Simulation summary

| crystal | space group | case | theory | result | measured |
|---|---|---|---|---|---|
| AgBiCs2 | Cmcm, orthorhombic | - | HSEsol | calculated energy gap 1.38 eV | - |
| Tl2Co3S4 | Ibam | - | r2SCAN+rVV10 | ΔEf -0.43 eV/atom | - |
| silver pyrosilicate | P2/c, monoclinic | - | r²SCAN | magnetic moment per atom 0.00 μB per atom | - |
| iron(II) oxide | Cccm, orthorhombic | - | r2SCAN+U | calculated energy gap 1.00 eV | - |
| CdS4Sc2 thiospinel | - | - | HSEsol | calculated energy gap 1.83 eV | optical gap = 2.3 eV (spinel, optical absorption) |
| CoFeMg2Si2 | Pmc21, orthorhombic | - | r²SCAN | ρ 4.27 g/cm³; E_compound − E_competing phases 82 meV per atom; atomisation energy per atom 3.90 eV/atom; N(EF) 0.37 per eV per atom | - |
| LaGe2SbSe6 | R3 | - | rev-vdW-DF2 | ΔEf -0.64 eV/atom | - |
| RbCu2F7 | P2/c | - | r²SCAN | ρ 4.35 g/cm³; E_compound − E_competing phases 3 meV per atom; atomisation energy per atom 3.45 eV/atom | - |
| HgN4WZn2 | Pmn21, orthorhombic | - | r²SCAN | ρ 8.89 g/cm³; E_compound − E_competing phases 215 meV per atom; atomisation energy per atom 3.94 eV/atom | - |
| Cs2CuF6Mn | I4/mmm, tetragonal | element: Cu | r2SCAN+U (U by linear response) | r²SCAN+U bandgap Eg (U from r²SCAN linear response, no V) 3.11 eV | - |
| FePdF5 | C2/c | - | r²SCAN | magnetic moment per atom 0.00 μB per atom | - |
| Nb3U | Fm-3m, cubic | - | r²SCAN | ρ 11.38 g/cm³; E_compound − E_competing phases 114 meV per atom; atomisation energy per atom 6.08 eV/atom; N(EF) 0.85 per eV per atom | - |
| Co3Fe2Y | P6/mmm, hexagonal | - | PBE | ΔEf -0.14 eV/atom | - |
| NaCl-type strontium sulfide | - | - | HSE06 | volume 27.4 Å3/atom | volume = 27.27 Å³/atom (diffraction) |
| Ca2LaO6Ru | P21, monoclinic | - | r²SCAN | max. AM spin splitting 0.12 eV; mean altermagnetic band splitting 0.021 eV; energy by which the lowest altermagnetic ordering is favored over its best non-AM competitor 0.4 meV per magnetic atom | - |
| strontium fluoroberyllate | P4/nbm, tetragonal | - | PBE | ρ 3.73 g/cm³; E_compound − E_competing phases 37 meV per atom; atomisation energy per atom 5.25 eV/atom | - |
| Li3O5Ti2 | Cm, monoclinic | - | r2SCAN+U | ρ 3.67 g/cm³; E_compound − E_competing phases 5 meV per atom | - |
| Rb2S3Si | C2/m, monoclinic | - | PBE | ΔEf -1.14 eV/atom | - |
| LaVON2 | Pc | - | r2SCAN+D4 | magnetic moment per atom 0.00 μB per atom | - |
| AlIr2Mn | R-3m, rhombohedral | - | PBEsol | μ_0M (PBEsol) 0.00 T | - |
| Er2Rh3Zn | P-3m1 | - | PBEsol | volume 16.7 Å3/atom | - |
| BaFe4O7 | P312 | - | r2SCAN+U | ΔEf -1.98 eV/atom | - |
| Fe2O7Sr4 | C2/m, monoclinic | - | r2SCAN+U | ρ 5.12 g/cm³; E_compound − E_competing phases 26 meV per atom | - |
| SrB2O4 | C2/c | - | r2SCAN+rVV10 | G 38 GPa; E 99 GPa | - |